DFT results

With PBEsol, we obtain for RbN₃ (rubidium azide) (P4/mmm) (pressurized to 12 GPa) a volume of 14.3 Å³ per atom.

With GFN1-xTB (tight binding), we obtain for InN (indium(III) nitride) (-1% axial strain in the [0001] direction) an energy relative to the unstrained cell of 0.545 meV/atom and a uniaxial stress, positive in tension of -1.013 GPa.

With PBEsol, we obtain for Ti₂RuAl (Fm3̄m) a formation energy of -0.44 eV per atom.

With PBEsol, we obtain for AlB2-type yttrium diboride a resistivity times mean free path, ρλ (in the basal plane) of 10.12 10⁻¹⁶ Ω m² and a resistivity times mean free path, ρλ (along c) of 14.04 10⁻¹⁶ Ω m².

With PBEsol, we obtain for A7 antimony ((101̄0) biaxial strain, ε∥ = -2.25%, ε⊥ = 0) a mean distance to the nearest neighbour of 2.901 Å, a shortest distance from Sb to its first shell of neighbours of 2.901 Å and a longest distance from Sb to its first shell of neighbours of 3.239 Å.

Calculations on Sr₂N (strontium subnitride) (R3̄m) with r2SCAN yield a density of states within about 0.2 eV of the Fermi level of 0.287 states/eV per atom, a mean Fermi velocity of 5.192 10⁵ m/s, a Drude plasma energy (mean over directions) of 2.612 eV, a Drude plasma energy (in the basal plane) of 3.126 eV, a Drude plasma energy (along c) of 0.956 eV and a resistivity times mean free path, ρλ (mean over directions) of 37.39 10⁻¹⁶ Ω m².

When Pt2Si (I4/mmm) is measured, the formation enthalpy is -213 kJ/mol, or -0.737 eV/atom (298 K). Calculations on tetragonal diplatinum silicide with r2SCAN (remark: doubtful: it includes the strain energy of another functional's geometry) yield a formation energy of -0.77 eV per atom.

In the lab, unstrained FeSe2 (Pnnm) shows a thermal conductivity of 7.96 W/(m K) (polycrystal, 99.7% dense, 300 K, less the electrons' part, laser flash). With PBEsol, we obtain for orthorhombic iron diselenide (-2% axial strain in the [001] direction) a lowest optical phonon at the zone centre (negative if imaginary) of 147.8 cm⁻¹, a mean lattice thermal conductivity at 300 K of 31.30 W/(m K) and a mean lattice thermal conductivity at 300 K with a single isotope of each element of 37.06 W/(m K).

Experiment gives Be (P63/mmc) a = 2.286, c = 3.584 Å (hcp) and a density of 1.848 g/cm³ (hex). With PBEsol, we obtain for Be (beryllium) (P6₃/mmc) a lattice constant a of 2.253 Å, a lattice constant c of 3.564 Å, a density of 1.911 g/cm³, a mean distance to the nearest neighbour of 2.206 Å, a shortest distance from Be to its first shell of neighbours of 2.206 Å and a longest distance from Be to its first shell of neighbours of 2.253 Å.

Calculations on LaB6 (Pm-3m) with AM05 yield a density of states within about 0.2 eV of the Fermi level of 0.128 states/eV per atom.

When CuScO2 (R-3m) is measured, the volume is 12.75 Å³/atom (diffraction). Calculations on delafossite CuScO2 (R-3m) with MACE-MPA-0 (machine-learned potential) yield a volume of 13.1 Å³ per atom.

Calculations on fluorite-type titanium dihydride (pressurized to 2 GPa) with PET-OMAD-S (machine-learned potential) yield a lowest optical phonon at the zone centre (negative if imaginary) of 1204 cm⁻¹.

Measurements on ZrH2 (I4/mmm) find a bulk modulus of 125 GPa. With PET-OMAD-S (machine-learned potential), we obtain for ε-zirconium dihydride a bulk modulus of 128 GPa.

With PBEsol, we obtain for VP (vanadium phosphide) (P6₃/mmc) a volume of 13.3 Å³ per atom.

Calculations on zinc-blende AlP (F-43m) (-1% biaxial strain in the (001) plane) with PBEsol yield a volume of 20.3 Å³ per atom.

Calculations on RuAl (ruthenium aluminide) (P6̄m2) (constrained to the RuCu lattice) with r2SCAN (remark: without LO-TO splitting) yield a highest zone-center phonon frequency of 349 cm⁻¹.

With PBEsol, we obtain for defect chalcopyrite cadmium aluminum selenide an elastic constant C33 of 52.27 GPa, an elastic constant C44 of 30.09 GPa, a Poisson's ratio (Hill average) of 0.268, a longitudinal speed of sound in a polycrystal of 3.746 km/s, a transverse speed of sound in a polycrystal of 2.109 km/s and an elastic Debye temperature of 238.0 K.

With revTPSS, we obtain for Ag₃Pt (Pm3̄m) (remark: doubtful: it includes the strain energy of another functional's geometry) a formation energy of 0.01 eV per atom.

Calculations on ZnSiN₂ (zinc silicon nitride) (R3m) (+3% equibiaxial strain in (112̄0)) with PET-OMAD-S (machine-learned potential) yield an energy relative to the unstrained cell of 20.95 meV/atom and a mean in-plane stress, positive in tension of 10.11 GPa.

Calculations on Al₃As₂Sb (I4̄m2) with LDA yield a formation energy of -0.34 eV per atom.

As measured, ScAuGe (P63mc) has a volume of 18.34 Å³/atom (diffraction). Calculations on ScAuGe (P63mc) with SevenNet-0 (machine-learned potential) yield a volume of 19.1 Å³ per atom.

With PBE, we obtain for MgHgSeTe (R3m) a formation energy of -0.62 eV per atom.

With r2SCAN, we obtain for B2AsSb (R3m) (+3% uniaxial strain along [0001], other dimensions held) a hole mass (harmonic mean over directions) of 0.216 m_e, an energy relative to the unstrained cell of 12.38 meV/atom and a uniaxial stress, positive in tension of 8.106 GPa.

With HSE06@PBE, we obtain for Ga₂AlAs₃ (P3m1) a computed smallest direct gap of 1.544 eV.

With PBE+D3, we obtain for zinc-blende ZnS (+1.5% axial strain in the [111] direction) an energy relative to the unstrained cell of 1.844 meV/atom and a uniaxial stress, positive in tension of 1.894 GPa.

Calculations on Si₂GeSn (P4̄m2) (-0.5% equibiaxial strain in (001)) with PBE yield an energy relative to the unstrained cell of 0.495 meV/atom and a mean in-plane stress, positive in tension of -0.584 GPa.

Calculations on cubic perovskite caesium calcium bromide with PET-OMat-S (machine-learned potential) yield a volume of 38.4 Å³ per atom.

With PBEsol, we obtain for rock-salt ZnO (Fm-3m) a highest zone-centre vibration of the computed cell of 456.2 cm⁻¹.

With PBEsol, we obtain for TiRuNiAl (P4mm) a bulk modulus of 200 GPa.

Experimentally, Hf (phase not stated) has a bulk modulus of 109 GPa (298 K, isothermal). With PBEsol, we obtain for fcc hafnium a bulk modulus of 110 GPa.

In experiments on LaGa2 (P6/mmm), the formation enthalpy is -207.6 kJ/mol (298 K, direct synthesis calorimetry). With PW91, we obtain for LaGa₂ (P6/mmm) a formation energy of -0.70 eV per atom.

Calculations on BeZnS₂ (P3m1) (+2% axial strain in the [0001] direction) with PBEsol yield a computed band gap of 2.84 eV.